First-principles data

DFT-HSE06 run on MgHgSe₂ [I4̄2d, no. 122] finished: atomic volume = 27.8 Å³ per atom
PET-OMat-S (machine-learned potential) run on BaIrNiCu [R3m, no. 160], +1.6% biaxial strain in the (0001) plane, other dimensions held (remark: without LO-TO splitting) finished: highest optical phonon frequency at Γ = 211 cm-1
SevenNet-0 (machine-learned potential) run on Cd2ZrO4 [Imma] finished: bulk modulus = 118 GPa
PET-OMat-S (machine-learned potential) run on LaYGa2Ge2 [P-3m1] finished: polycrystalline Poisson's ratio ν (Hill average) = 0.226, longitudinal wave speed c_L in a polycrystal = 4.297 km s⁻¹, polycrystalline transverse sound velocity = 2.557 km s⁻¹, Debye temperature from elastic constants = 297.7 K
DFT-PBEsol run on MgAs₂ [I4₁22, no. 98], at 2 GPa finished: atomic volume = 22.6 Å³ per atom
DFT-HSE06 run on Mg₂ScPt₃ [P4/mmm, no. 123] finished: electronic density of states near the Fermi level (within about 0.2 eV) = 0.230 states/eV per atom
DFT (LDA) run on Mg4TiSiO8 [F-43m] (remark: doubtful) finished: CBM effective mass = 3.46 m₀
OFR2 run on BiPO₄ [Cmcm, no. 63] finished: atomic volume = 13.3 Å³ per atom; vs observed: BiPO4 (P21/m): volume = 13.44 Å³/atom (diffraction)
DFT-PBEsol run on CrRh₂ [P6₃/mmc, no. 194] finished: elastic constant C33 = 529.2 GPa, elastic constant C44 = 112.0 GPa, polycrystalline Poisson's ratio ν (Hill average) = 0.267, longitudinal wave speed c_L in a polycrystal = 6.621 km s⁻¹, polycrystalline transverse sound velocity = 3.734 km s⁻¹, Debye temperature from elastic constants = 528.4 K
DFT-HSE06 run on CrP4 [Immm] (remark: doubtful: it relaxed to a cell whose proportions differ from the given one's by over 8%) finished: calculated energy gap = 0.00 eV
DFT-PBEsol run on Li2SnMg2Te4 [C2/m] (remark: doubtful) finished: one-third of the trace of the high-frequency dielectric tensor = 8.907, polarization-averaged long-wavelength refractive index = 2.985
HSE12s run on HfSn₂S₄Se₂ [P3̄m1, no. 164] finished: calculated energy gap = 1.52 eV
PET-OMat-S (machine-learned potential) run on AgCu₂SbTe₄ [I4̄2m, no. 121], at 4 GPa (remark: without LO-TO splitting) finished: highest optical phonon frequency at Γ = 199 cm-1
DFT-PBEsol run on RbLuSe2 [R-3m], on the lattice of RbLaSe2 finished: calculated min. direct gap = 2.191 eV
DFT-HSE06 run on RbLiS [P6̄m2, no. 187] finished: calculated energy gap = 3.34 eV
r2SCAN+D3(BJ)-ATM run on BeCa₂O₃ [Imm2, no. 44] (remark: without LO-TO splitting) finished: highest optical phonon frequency at Γ = 631 cm-1
DFT-PBEsol run on Sc₃Ga₄Si₂ [P6̄2m, no. 189] finished: atomic volume = 16.9 Å³ per atom
DFT-PBEsol run on In₄B₂As₃Sb₃ [P3m1, no. 156] finished: ΔH_f = 0.35 eV atom⁻¹
DFT-r2SCAN run on ZrSn₃O₈ [I4̄2m, no. 121] (remark: doubtful: the cell and its end members may not have kept one structure) finished: formation energy referenced to the P42/nmc phases of ZrO₂ and SnO₂ = -6.730 meV per atom
DD-RSH-CAM run on Cd₃SnSe₄ [I4̄2m, no. 121] finished: calculated min. direct gap = 2.360 eV
DFT-HSE06 run on La2Pd2GeAs [P-6m2], at 2 GPa finished: atomic volume = 22.3 Å³ per atom
DFT-PBEsol run on Al2C3N6 [R-3c] finished: elastic constant C13 = 47.57 GPa, elastic constant C33 = 547.2 GPa, elastic constant C44 = 30.21 GPa, polycrystalline Poisson's ratio ν (Hill average) = 0.279, longitudinal wave speed c_L in a polycrystal = 8.520 km s⁻¹, polycrystalline transverse sound velocity = 4.718 km s⁻¹
PET-OMAD-S+D3(BJ) (machine-learned potential) run on B₄P₂AsSb [Amm2, no. 38] finished: lowest ω_opt(Γ) (< 0 if imaginary) = 105.7 cm-1
DFT-PBEsol run on CdZn4O5 [R3m], +3% biaxial strain in the (0001) plane, other dimensions held finished: strain energy E_s = 19.05 meV per atom, mean in-plane stress (negative in compression) = 7.639 GPa
rVV10 run on 4H-SnS₂, +0.75% shear strain between [1-100] and [11-20] finished: lowest ω_opt(Γ) (< 0 if imaginary) = 28.30 cm-1
MACE-MPA-0 (machine-learned potential) run on CuAu-ordered GaAlN2 [P-4m2], +1.12% shear strain between [100] and [001] finished: strain energy E_s = 0.683 meV per atom, shear stress = 1.755 GPa
vdW-DF2 run on CaCu₂Zn₃ [P6/mmm, no. 191] finished: atomic volume = 17.9 Å³ per atom
DFT (LDA) run on BiSAt [P21/m], +1.5% uniaxial strain along [100] finished: calculated min. direct gap = 1.383 eV
r2SCAN+rVV10 run on W₂SeS₂Te [Cm, no. 8] finished: atomic volume = 20.7 Å³ per atom
DFT-r2SCAN run on Sn₃Si₇ [I4̄m2, no. 119], -1.5% biaxial strain in the (001) plane, other dimensions held finished: lowest ω_opt(Γ) (< 0 if imaginary) = 33.10 cm-1
vdW-DF2 run on MgY2Zn [P4/mmm] finished: lowest ω_opt(Γ) (< 0 if imaginary) = 97.05 cm-1
DFT-HSE06 run on CaYSn2 [P4/mmm] (remark: doubtful: the k-mesh, or the interpolation on it, may be too coarse) finished: electronic density of states near the Fermi level (within about 0.2 eV) = 0.489 states/eV per atom, ⟨v_F⟩ = 7.434 10⁵ m/s